First-principles data

Compound; Space group; System; Functional; Remark; ω_max(Γ) [cm^-1]; observed
Al7NP3As3; R3m; -; PET-OMat-S+D3(BJ) (machine-learned potential); without LO-TO splitting; 696; -
V4C3; Cmmm; -; PET-MAD-S 1.6 (machine-learned potential); without LO-TO splitting; 763; -
Zn3Al5; R-3m; -; PBEsol; without LO-TO splitting; 362; -
Nb2C; P-3m1; +1.6% biaxial strain in the (10-10) plane; r2SCAN; without LO-TO splitting; 625; -
HgMg3Se3Te; P3m1; +1.2% biaxial strain in the (11-20) plane; PBEsol; without LO-TO splitting; 283; -
TiPt5P; P4/mmm; +2.25% shear strain between [110] and [001]; HSE06; without LO-TO splitting; 358; -
zinc-blende strontia; -; -; PBEsol; without LO-TO splitting; 329; SrO (Fm-3m): highest zone-centre phonon 224.2 cm⁻¹ (TO mode)
Fr2TlGaCl6; Fm-3m; on the lattice of Fr2TlInCl6; PBEsol; without LO-TO splitting; 261; -
Ga2Al5N7; R3m; -; PBEsol; without LO-TO splitting; 848; -
Ti3W2Ru; P4/mmm; -; SevenNet-0 (machine-learned potential); without LO-TO splitting; 291; -
aluminum nitride; F-43m; +3% biaxial strain in the (001) plane; PBEsol; without LO-TO splitting; 636; AlN (F-43m): highest zone-centre phonon 646 cm⁻¹ (film, infrared spectroscopic ellipsometry)
1T-VS2; P-3m1; +2.4% uniaxial strain along [11-20], other dimensions held; HSE06+D3(BJ); without LO-TO splitting; 435; unstrained VS2 (P-3m1): highest zone-centre phonon 390 cm⁻¹ (powder, 5 K, far-infrared absorption in a CsI pellet)
Ga4Al3PAs6; R3m; on the lattice of In4Al3PAs6; MACE-MPA-0 (machine-learned potential); without LO-TO splitting; 309; -
GaAlNP; R3m; +0.5% biaxial strain in the (0001) plane; r2SCAN; without LO-TO splitting; 684; -
LiAlGe; F-43m; -; PBEsol; without LO-TO splitting; 338; -
Ca2SbBr; R-3m; -; PET-OMAD-S (machine-learned potential); without LO-TO splitting; 203; -
Si3CGe2; I-4m2; -3.6% uniaxial strain along [110], other dimensions held; PBEsol; without LO-TO splitting; 593; -
NiCuTe; F-43m; -2% biaxial strain in the (001) plane; HISS+SOC; without LO-TO splitting; 232; -
PdAu2Zn2; R-3m; at 3 GPa; r2SCAN; without LO-TO splitting; 187; -
BaHgO2; P63/mmc; -; PBEsol; without LO-TO splitting; 704; -
BClBrI; P21/m; at 3 GPa; HSE06+D3; without LO-TO splitting; 913; -
magnesia; P63/m; -; PBEsol; without LO-TO splitting; 666; MgO (rocksalt, Fm-3m): highest zone-centre phonon 396 cm⁻¹ (single crystal, 300 K, infrared spectroscopic ellipsometry)
InGa5Al2P8; R3m; -; PBEsol; without LO-TO splitting; 458; -
MgAgAl4; C2/m; -; r2SCAN; without LO-TO splitting; 314; -
yttrium sesquiselenide; C2/m; -; r2SCAN; without LO-TO splitting; 225; -
TiMoSi4C6; Pmm2; -; PBEsol; without LO-TO splitting; 859; -
InFeB2O6; R-3; +1% uniaxial strain along [11-20]; r2SCAN; "not the ground state; without LO-TO splitting"; 1227; -
M-type LuTaO4; C2/c; -; PBEsol; without LO-TO splitting; 808; -
WAu3; Pmmm; -; r2SCAN; without LO-TO splitting; 161; -
Sc2S2O6ClF; Pm; on the lattice of Sc2Se2O6ClF; r2SCAN; without LO-TO splitting; 1021; -
CuAl2-type In2Cu; -; +4.5% shear strain between [001] and [100]; LDA; without LO-TO splitting; 179; -
BaPtZnGe2; I-4m2; -; PET-OMAD-S (machine-learned potential); without LO-TO splitting; 197; -